compound  space group  case  method  volume [Å³ per atom]  measured
LiClF4  I-4, no. 82  -  r²SCAN  14.4  -
wurtzite BP  P6_3mc, no. 186  -  PET-OMAD-S (machine-learned potential)  11.6  BP (F-43m): volume = 11.68 Å³/atom (diffraction)
Sc3Sb2Se  Immm  -  r2SCAN+SOC  23.8  -
ordered Na0.5Li0.5BeSb  P-3m1, no. 164  -  MACE-MPA-0 (machine-learned potential)  19.6  -
BeSe  P4/nmm, no. 129  -  PET-MAD-S 1.6+D3(BJ) (machine-learned potential)  18.4  -
Sr4PBiO  I4mm, no. 107  -  PBEsol  28.5  -
K2MgGeSe3S  Cm, no. 8  -  vdW-DF2  28.6  -
ordered TiPtGe0.5Si0.5  P-4m2, no. 115  biaxially strained by -1.2% in the (001) plane  r²SCAN  17.0  -
AuCu6Ge  P-6m2, no. 187  -  MACE-MPA-0 (machine-learned potential)  13.3  -
ordered In0.5Ga0.5As0.75Sb0.25  P3m1, no. 156  under 2 GPa pressure  SevenNet-0 (machine-learned potential)  27.2  -
ordered CsSbS0.5TeSe0.5  P1, no. 1  -  AM05  44.4  -
anti-La2O3-type Mg3N2  -  -  r²SCAN  11.4  -